Calculated properties

PBE+D3(BJ) run on SbSBr (space group #62), Se_S center, 1 in 8 finished: theoretical largest spacing between adjacent energy levels near the Fermi level = 1.560 eV, theoretical energy gap between occupied and unoccupied states = 1.560 eV; vs measured: undoped SbSBr (Pnma): band gap 2.22 eV
DFT (r2SCAN) run on MgO finished: theoretical largest spacing between adjacent energy levels near the Fermi level = 5.750 eV, theoretical energy gap between occupied and unoccupied states = 5.750 eV; vs measured: band gap 7.8 eV (direct)
DFT-PBE run on Mg2SnGeO6 (space group #146), Al_Sn center, 1 in 4 finished: theoretical largest spacing between adjacent energy levels near the Fermi level = 3.148 eV, theoretical energy gap between occupied and unoccupied states = 0.000 eV
HSE06@PBE run on monoclinic HfO2 (space group #14) finished: theoretical largest spacing between adjacent energy levels near the Fermi level = 5.900 eV, theoretical energy gap between occupied and unoccupied states = 5.900 eV; vs measured: band gap 5.8 eV (monoclinic)
revPBE+D3 run on Hg3S2Te (space group C2), As substituting for S, 1 in 8 finished: theoretical largest spacing between adjacent energy levels near the Fermi level = 0.254 eV, theoretical energy gap between occupied and unoccupied states = 0.000 eV
PBE0@PBE run on KAlF4 (space group #127), neutral F_i center, 24-atom cell finished: theoretical largest spacing between adjacent energy levels near the Fermi level = 5.596 eV, theoretical energy gap between occupied and unoccupied states = 4.457 eV, net spin magnetization integrated over the cell = 1 μ_B, maximum local spin moment = 0.459 μ_B
hybrid DFT (HSE06) run on K2MgH4 (space group #139), under +3.6% of biaxial strain in the (001) plane finished: theoretical largest spacing between adjacent energy levels near the Fermi level = 4.453 eV, theoretical energy gap between occupied and unoccupied states = 4.453 eV
DFT-PBE run on Y3InN4 (space group #139), Ga_In center, 1 in 4 finished: theoretical largest spacing between adjacent energy levels near the Fermi level = 0.900 eV, theoretical energy gap between occupied and unoccupied states = 0.900 eV
DFT-PBEsol run on Ge3Si3N8 (space group #166), neutral Vac_Ge center (4-fold site), 28-atom cell (remark: doubtful) finished: theoretical largest spacing between adjacent energy levels near the Fermi level = 2.164 eV
r2SCAN+D3(BJ) run on WMoS2Se2 (space group #1) finished: theoretical largest spacing between adjacent energy levels near the Fermi level = 0.970 eV, theoretical energy gap between occupied and unoccupied states = 0.970 eV; vs measured: WMoS2Se2 (alloy, P63/mmc): optical gap 1.74 eV (nanostructure, UV-Vis absorbance)
DFT (r2SCAN) run on LaTaN2O (space group #69), Se_N center (6-fold site), 1 in 12 finished: theoretical largest spacing between adjacent energy levels near the Fermi level = 0.694 eV, theoretical energy gap between occupied and unoccupied states = 0.000 eV; vs measured: undoped LaTaN2O (monoclinic perovskite, C2/m): band gap 1.95 eV (powder, UV-vis diffuse reflectance)
WC run on double perovskite Cs2AgSbCl6 (space group Fm-3m), neutral Cs interstitial, 30-atom cell finished: theoretical largest spacing between adjacent energy levels near the Fermi level = 1.288 eV, theoretical energy gap between occupied and unoccupied states = 0.000 eV